DFT results

LDA gives ordered NaCl0.6I0.4 (space group C2/m, No. 12) (+1% biaxial strain in the (001) plane) a calculated band gap of 3.12 eV.
SCAN gives AlB2-type niobium diboride (space group P6/mmm, No. 191) (+1% uniaxial strain along [1-100]) a calculated band gap of 0.00 eV. In experiments on unstrained NbB2 (P6/mmm), the band gap is 0 eV (a metal, no gap).
HSE06@PBE predicts that CdZnIn4O8 (space group F-43m) has a calculated band gap of 2.39 eV.
WC+SOC predicts that NaLiCl2 (space group P4/mmm) has a calculated band gap of 5.41 eV.